We ran optB88-vdW on Au2PbSb2 in Cmcm and found that its formation energy is 0.2 eV per atom.
We ran PBEsol on Ni3CdGe4Se8 in Pm (remark: doubtful: it includes the strain energy of another functional's geometry) and found that its formation energy is -0.1 eV per atom.
When MnHgS2 in P-4m2 is calculated with PET-OMat-S (machine-learned potential) (remark: not the ground state), the formation energy is -0.3 eV per atom.
When ordered Ti0.5Hf0.5C in P3m1 is calculated with r2SCAN+rVV10, the formation energy is -0.8 eV per atom.
We ran PET-OMat-S (machine-learned potential) on Mn3Ga in Pm-3n and found that its formation energy is -0.1 eV per atom.
When ordered Cd0.5Zn0.5Se0.5S0.5 in I212121 is calculated with MACE-MPA-0 (machine-learned potential), the formation energy is -0.7 eV per atom.
We ran MACE-MPA-0 (machine-learned potential) on ordered MnS0.25Se0.25Te0.5 in R3m and found that its formation energy is -0.3 eV per atom.
We ran PBE on GaN in P-6m2 and found that its formation energy is 0.5 eV per atom. In the lab, GaN (P63mc) shows a formation enthalpy of -100 kJ/mol.
We ran RPBE on ordered In0.5Ga0.5Te in I222 and found that its formation energy is -0.3 eV per atom.
When ordered ZrS1.5Se0.5 in P-3m1 is calculated with PBE+D3(BJ), the formation energy is -1.6 eV per atom.
When Li2NaBi in Fm-3m is calculated with SCAN, the formation energy is -0.6 eV per atom.
When Hf3ZrCN3 in Pmm2 is calculated with PBE, the formation energy is -1.7 eV per atom.